DFT results

Task: estimate the BLYP result for orthorhombic PtNi3Ge2Si2 (space group Amm2).
Answer: electronic DOS in a window of about ±0.2 eV centered on the Fermi energy 0.298 states/eV per atom

Q: What does SG4 give for Sr4Ir2Pt2C3N (space group Fmmm)?
A: The mean atomic volume is 19.1 Å3/atom.

Q: What does r²SCAN give for orthorhombic KTe (space group Pbam)?
A: The Debye temperature derived from elastic moduli is 158.2 K.

Q: What does GGA-PBEsol give for cubic MgV3N (space group Pm-3m)?
A: The frequency of the lowest Γ-point optical mode (negative values denote imaginary frequencies) is 144.6 cm^-1.

Task: estimate the HISS result for orthorhombic Rh3AsP (space group I212121) (biaxially strained by +1.6% in the (100) plane).
Answer: calculated band gap 0.00 eV

Task: estimate the WC result for trigonal Mg2MnHgTe4 (space group P3m1) (remark: not the ground state).
Answer: maximum local spin moment 4.683 μ_B

Task: estimate the HSE result for orthorhombic Li2CdGeSe2Te2 (space group Fmm2) (+2% biaxial strain in (010), no Poisson relaxation) (remark: without LO-TO splitting).
Answer: top zone-centre optical mode 323 cm^-1

Task: estimate the LDA result for rhombohedral Hg2Pb5S4Se3 (space group R3m).
Answer: calculated band gap 0.37 eV

Task: estimate the GGA-PBEsol result for rhombohedral Au3TaSSe3 (space group R3m).
Answer: m_e* 0.18 m_e

Experimentally, unstrained PbO2 (P42/mnm) has a volume of 13.87 Å³/atom (diffraction).
Q: What does HSE give for beta-PbO2 (uniaxial [100] strain of -1.5%)?
A: The mean atomic volume is 13.8 Å3/atom.

Task: estimate the GGA-PBEsol result for tetragonal CaMgScAg3 (space group I4/mmm).
Answer: B_0 62 GPa

Task: estimate the r²SCAN result for tetragonal La2PtCuC (space group P4/mmm) (lattice fixed to that of La2CoCuC).
Answer: electronic DOS in a window of about ±0.2 eV centered on the Fermi energy 0.678 states/eV per atom, ħω_p (directional average) 4.594 eV, intraband plasma frequency ω_p (E ∥ ab) 3.973 eV, Drude plasma frequency for light polarized along c 5.635 eV, direction-averaged ρλ 12.13 10⁻¹⁶ Ω m² and resistivity–mean free path product in the basal plane 15.78 10⁻¹⁶ Ω m²

Task: estimate the HSE result for Sr2CuO3 (space group Immm) (+2.4% biaxial strain in the (001) plane).
Answer: frequency of the lowest Γ-point optical mode (negative values denote imaginary frequencies) 112.6 cm^-1

Task: estimate the HSE06+D3(BJ) result for monoclinic Cd4Br5Cl3 (space group Pm).
Answer: mean atomic volume 26.7 Å3/atom

Q: What does MACE-MPA-0 (machine-learned potential) give for monoclinic Gd2Si2O7 (space group C2/m) (biaxially strained by -0.75% in the (100) plane)?
A: The frequency of the lowest Γ-point optical mode (negative values denote imaginary frequencies) is 68.86 cm^-1.

Q: What does r²SCAN give for rhombohedral Sc2TeS (space group R3m)?
A: The calculated band gap is 0.00 eV.